Crystal  Symmetry  System  Functional  Remark  Result  lab value
GeSb2Se2Te2  R3m, rhombohedral  neutral Te vacancy (6-fold site), 28-atom cell, from the pure elements  DFT-PBE  doubtful: it includes the strain energy of another functional's geometry  E_f 1.54 eV  -
Al3LuO6  R3, rhombohedral  neutral Al vacancy (site 2 of 3), 40-atom cell, from the pure elements  SevenNet-l3i5 (machine-learned potential)  -  E_f 11.02 eV  -
Si4TaTi  F222, orthorhombic  -  DFT-PBEsol  -  unit-cell parameter a 4.776 Å; b 8.248 Å; cell parameter along the c axis 8.560 Å  -
barium dichloride  -  film, in (110) orientation,, about 10 Å thick, with Pb for the outermost Ba  HSE06@PBE  -  calculated minimum direct band gap 5.039 eV  -
Al2NP  R3m  O substituting for N, 12.5% O  PBE+D3(BJ)  -  unit-cell parameter a 3.468 Å; cell parameter along the c axis 17.29 Å; relative change in mean atomic volume 0.876 %  -
GeSi2O6  C2  neutral Li interstitial, 36-atom cell, from the pure elements  DFT-PBEsol  -  E_f -0.07 eV  -
C2MoSi  P63mc, hexagonal  C-site N (next to 3 Mo and 1 Si), 1 in 16  PET-OMat-S (machine-learned potential)  -  substitutional energy -1.57 eV  -
ferric oxychloride  Pmmn, orthorhombic  -  DFT (LDA)  -  total magnetic moment per atom 1.31 μ_B/atom  -
AuLa2Pt3Si4  C2, monoclinic  neutral interstitial N, 30-atom cell  DFT-PBEsol  -  maximum change in position of a host atom 0.205 Å  -
ferroelectric lithium metatantalate  -  -  PET-OMat-S+D3(BJ) (machine-learned potential)  -  volume 10.5 Å^3/atom  volume = 10.56 Å³/atom (diffraction)
TiV2MoSi8  Pmm2  -  PET-MAD-S 1.6 (machine-learned potential)  -  bulk modulus 151 GPa  -
NbSi6W2(1 0 0) slab  C2/m, monoclinic  16.0 Å film  DFT-PBE  -  N(E) within ~0.2 eV of E_F 0.441 states/eV per atom  -
GeS2Se2Sn  Pm, monoclinic  free-standing 2D crystal, 4 layers  rev-vdW-DF2  -  calculated band gap 0.00 eV  -
ordered Ga0.25Al0.75P  Cc, monoclinic  P-site C (site 2 of 4), 12.5% C  DFT-PBEsol  -  calculated largest energy gap near the Fermi level 1.178 eV; calculated occupied-unoccupied gap 0.000 eV  -
aluminium  -  film, in (0001) orientation,, about 12 Å thick, with Fe for the outermost Al  DFT-PBE  -  total magnetic moment per atom 1.00 μ_B/atom  -
Y3Si2I  P-3m1  (11-20) surface, 6.2 Å film  DFT-PBEsol  -  average nearest-neighbour interatomic distance 2.838 Å; film thickness measured between the outermost atomic centers 4.417 Å; shortest interatomic distance d_min 2.694 Å  -